| Crystal | Symmetry | System | Theory | Remark | Result | experiment |
|---|---|---|---|---|---|---|
| Pt8Ge3Si5 | Pm | - | DFT-r2SCAN | - | a-axis lattice constant 5.665 Å; lattice constant b 7.300 Å; lattice parameter c 6.037 Å; volumetric mass density 12.77 g/cm³; avg. NN distance rNN 2.430 Å; lattice angle β of the conventional cell 90.22 deg | - |
| Hf2Ti2VSi3 | Pm, #6 | +0.75% biaxial strain in the (010) plane | DFT-PBE | - | average DOS within approximately ±0.2 eV of the Fermi level 0.677 states/eV per atom; spin polarisation of the electronic states near the Fermi level 2.15 %; largest single-site spin moment (m_max) 0.468 Bohr magnetons; E(ε) − E(0) 1.119 meV per atom; direction-averaged in-plane stress σip (positive for tension) 1.404 GPa | - |
| LiNaO | P4/nmm, #129 | -1.6% biaxial strain in the (001) plane | PBE0@PBE | - | calculated Eg (direct) 5.856 eV | - |
| TaGe2Sb | R3m, #160 | +3% biaxial strain in the (0001) plane | DFT-PBE | - | volume per atom 22.4 Å³/atom | - |
| EuFe3Al2 | P6/mmm, #191 | - | PBE+U | - | volume per atom 16.4 Å³/atom | - |
| VWO5 | Amm2, #38 | - | DFT (LDA) | - | volume per atom 12.2 Å³/atom | - |
| La2Co6Ge3 | P-62m, #189 | - | DFT-PBE | - | volume per atom 16.7 Å³/atom | - |
| InGaN2 | Cm, #8 | - | DFT-PBE | - | effective mass of electrons 0.05 mₑ | - |
| Si2GeO6 | C222, #21 | -1% biaxial strain in the (010) plane | DFT (LDA) | - | E(ε) − E(0) 1.609 meV per atom; direction-averaged in-plane stress σip (positive for tension) -1.675 GPa | - |
| ScCu3Se3 | R-3, #148 | -1.5% biaxial strain in the (0001) plane | vdW-DF-cx | - | effective mass of electrons 0.25 mₑ | - |
| MgMnB3O7 | Cmme, #67 | - | PBE+U | - | largest single-site spin moment (m_max) 3.880 Bohr magnetons | - |
| Sn2Ge5Si | Pm, #6 | +4.5% uniaxial strain along [100] | DFT-HSE06 | doubtful: the step to a band edge, which was taken from another method's bands, may not hold here | calculated Eg (direct) 0.233 eV | - |
| CaCd2ZnO4 | Amm2, #38 | - | MACE-MPA-0 (machine-learned potential) | - | E_f -1.67 eV per atom | - |
| marcasite-type RuP2 | Pnnm, #58 | +3% uniaxial strain along [100] | DFT (LDA) | - | calculated Eg (direct) 0.912 eV | - |
| NbO2 | I4_1/amd, #141 | - | DFT-PBE | doubtful: it includes the strain energy of another functional's geometry | E_f -2.48 eV per atom | NbO2 (I41/a): formation enthalpy = -796.2 kJ/mol (298 K) |
| HfSn | Pnma, #62 | - | WC | doubtful | average DOS within approximately ±0.2 eV of the Fermi level 0.241 states/eV per atom | - |
| GeBi4Te7 | P-3m1, #164 | - | DFT-r2SCAN | doubtful: it includes the strain energy of another functional's geometry | E_f -0.22 eV per atom | formation enthalpy = -191 kJ/mol |
| cubic ZnSe | - | - | GW (G₀W₀@PBE) | - | calculated Eg (direct) 2.373 eV | band gap = 2.58 eV (298 K, direct) |
| MgGa2S2Se2 | C2, #5 | - | SevenNet-l3i5 (machine-learned potential) | - | E_f -0.84 eV per atom | - |
| zinc-blende BSb | - | - | DFT-r2SCAN | - | isotropic Poisson ratio (VRH) 0.164; empirical Vickers hardness estimate 13.73 GPa; speed of sound (longitudinal, polycrystalline) 6.109 km/s; speed of sound (shear waves, polycrystal) 3.874 km/s; Debye temperature ΘD from the average sound velocity 482.6 K | - |
| TaNb2N3 | Pmn21 | +0.8% biaxial strain in the (001) plane | PET-OMAD-S (machine-learned potential) | - | volume per atom 10.8 Å³/atom | - |
| Zn7Se2Te5 | R3m, #160 | -1.6% biaxial strain in the (0001) plane | DFT-PBE | - | effective mass of electrons 0.09 mₑ | - |
| Hg2BiCl | R3m | - | DFT-PBE | - | volume per atom 38.3 Å³/atom | - |
| NbN | I41md | - | SevenNet-l3i5 (machine-learned potential) | - | compression modulus 266 GPa | NbN (hexagonal epsilon-NbN, P63/mmc): bulk modulus = 360 GPa (powder, synchrotron XRD in diamond-anvil cell) |